Computed values

Within r²SCAN+rVV10, CdAgTlTe₂ [Pnma] is found to have a density of 7.58 g/cm³ and a cohesive energy of 2.69 eV/atom. the (3 2 1) Ti₃Ba₆Te₂O₁₈ surface [Immm] was studied in r2SCAN meta-GGA, where its surface energy equals 0.81 J/m2. Ta4Si2C3 [P-3m1] was studied in r2SCAN meta-GGA, where its shear modulus equals 133 GPa and its Young's modulus equals 339 GPa. Within r2SCAN meta-GGA, Ir₂Mo [Pnma] is found to have a net magnetic moment of 0.00 μB/atom. Within r²SCAN+rVV10, GaLiTe₂ [Pna2₁] is found to have a density of 4.66 g/cm³, an energy above competing phases of -15 meV/atom and a cohesive energy of 3.13 eV/atom. CuK₄Cl₅ [P2₁/m] was studied in r2SCAN meta-GGA, where its net magnetic moment equals 0.00 μB/atom. Within GGA-PBEsol, AlYCaSi [Amm2] is found to have a shear modulus of 41 GPa and a Young's modulus of 101 GPa. Tc₂MoV [Fm-3m] was studied in r2SCAN meta-GGA, where its bulk modulus equals 273 GPa. Al₇ZnRu₅ [P-1] was studied in r2SCAN meta-GGA, where its bulk modulus equals 188 GPa. In₂Se₇ [P2₁2₁2₁] was studied in HSE06 hybrid DFT, where its theoretical band gap equals 1.55 eV. Within r2SCAN meta-GGA, the (02-21) surface of TeO3 [R-3c] is found to have a surface energy of 1.45 J/m2. Cs3RbTaO4 [Ima2] was studied in r²SCAN+rVV10, where its theoretical band gap equals 0.00 eV. Within an estimate of Ce³⁺'s light (PBEsol ΔSCF and a learned potential's force constants), YLaB₂O₆ [P-1] is found to have an estimated Stokes shift of Ce³⁺ of 0.16 eV and an estimated width of each of Ce³⁺'s two emission bands at 300 K of 176 meV. Within r2SCAN meta-GGA, La₉BaGe₂S₈ [R-3m] is found to have a net magnetic moment of 0.00 μB/atom. Pb₂Be₂Zr₃Si₂ [P-3m1] was studied in r2SCAN meta-GGA, where its bulk modulus equals 93 GPa. Y₂TiAs₄F₃₀ [P-1] was studied in r2SCAN meta-GGA, where its bulk modulus equals 16 GPa. the (1 1 0) Ga₂MgSiN₄ surface [I-42m] was studied in r²SCAN+rVV10, where its surface energy equals 2.36 J/m2. Within r2SCAN meta-GGA, Pt₃Ta [Pmmn] is found to have a formation energy of -0.76 eV/atom. Within r2SCAN meta-GGA, anti-Ruddlesden–Popper Bi₂Ca₄O is found to have a shear modulus of 34 GPa and a Young's modulus of 83 GPa. MgS5Cl4 [P1] was studied in r²SCAN+U, scaled to measurement, where its energy of Mn²⁺'s emission from r2SCAN+U equals 2.28 eV. the (0 1 0) ZnCu₃LiSi₂S₇ surface [P1] was studied in r2SCAN meta-GGA, where its surface energy equals 0.52 J/m2. Within r2SCAN meta-GGA, CoY₃Li₂C₃ [P4₂/mmc] is found to have a formation energy of -0.17 eV/atom. TiGa₂Li₂GeO₈ [R3] was studied in r2SCAN meta-GGA, where its shear modulus equals 32 GPa and its Young's modulus equals 85 GPa. Co24TaSe50 [P-3m1] was studied in r²SCAN+rVV10, where its shear modulus equals 26 GPa and its Young's modulus equals 69 GPa.